Computed values

## davemaoite (CaSiO3) (Pm-3m, no. 221), +4.5% biaxial strain in the (110) plane
r2SCAN+D3(BJ) results
calculated direct band gap: 4.538 eV

## triclinic Ag2AcBSeS3 (P1, no. 1)
rSCAN results
remark: doubtful: it includes the strain energy of another functional's geometry
E_form: -0.98 eV per atom

## NbAsS (Immm), +1.5% uniaxial strain along [001]
DFT-HSE06 results
average DOS within approximately ±0.2 eV of the Fermi level: 0.565 states/eV per atom
E_strained − E_unstrained: 1.363 meV per atom
uniaxial stress (+ tensile, − compressive): 2.243 GPa

## 8H-SiC (P63mc, no. 186), +1% biaxial strain in the (0001) plane, other dimensions held
DFT-HSE06 results
calculated direct band gap: 3.874 eV
experiment: unstrained SiC (cubic, F-43m): smallest direct gap = 6.0 eV (300 K)

## LaPtTe (P-6m2)
r2SCAN+rVV10 results
average DOS within approximately ±0.2 eV of the Fermi level: 0.725 states/eV per atom
average band velocity magnitude at EF: 3.663 10⁵ m/s

## orthorhombic ordered In0.5Al0.5N (Pmn21, no. 31), -0.8% uniaxial strain along [010]
DFT-r2SCAN results
cell volume per atom: 12.7 A^3/atom

## trigonal InSrNaF6 (P312, no. 149), on the lattice of NaSrGaF6
optB88-vdW results
remark: without LO-TO splitting
highest optical phonon frequency at Γ: 513 cm-1

## SnPb2O4 (P1), +1.5% biaxial strain in the (001) plane
TASK results
calculated direct band gap: 2.828 eV

## tetragonal GaCoMg (I4mm, no. 107)
SevenNet-0 (machine-learned potential) results
remark: doubtful: it relaxed to a cell whose proportions differ from the given one's by over 8%
lowest zone-center optical phonon frequency (negative if imaginary): 165.4 cm-1

## tetragonal ZnPt3 (P4/mmm, no. 123)
BEEF-vdW results
cell volume per atom: 15.4 A^3/atom
experiment: ZnPt3 (Pm-3m): volume = 14.75 Å³/atom (diffraction)

## Sr4PtPd (C2/m), on the lattice of Ba4PtPd
PET-OMat-S (machine-learned potential) results
remark: without LO-TO splitting
highest optical phonon frequency at Γ: 158 cm-1

## tetragonal ordered Sc0.5Al0.5N (P4/nmm, no. 129)
DFT-PBEsol results
cell volume per atom: 9.9 A^3/atom